Computed values

NbTaLi<sub>2</sub>O<sub>6</sub> (R-3, No. 148), under uniaxial strain of +1% in the [11-20] direction, other dimensions fixed
functional: HSE06@PBE
theoretical bandgap: 4.78 eV

Rb2PtCl6 (#225), with the lattice vectors of K2PtCl6
functional: HSE06@PBE
theoretical bandgap: 3.13 eV

GeSnO2 (P4/nmm)
functional: HSE06@PBE
theoretical bandgap: 0.96 eV

hcp nickel
functional: PBEsol
theoretical bandgap: 0.00 eV
lab value: Ni (Fm-3m): band gap = 0 eV (a metal, no gap)

germanium(IV) sulfide (GeS<sub>2</sub>) (Pa-3, No. 205)
functional: HSE06
theoretical bandgap: 0.00 eV
lab value: GeS2 (phase not stated): band gap = 3.4 eV

ZrHf<sub>2</sub>GeS<sub>8</sub> (Pmm2, No. 25), at 4.5 GPa
functional: PBEsol
theoretical bandgap: 0.00 eV

Cu<sub>3</sub>Li (I4/mmm, No. 139)
functional: PBEsol
theoretical bandgap: 0.00 eV

SnHfO<sub>4</sub> (P-4m2, No. 115), at 3 GPa
functional: LDA
theoretical bandgap: 2.03 eV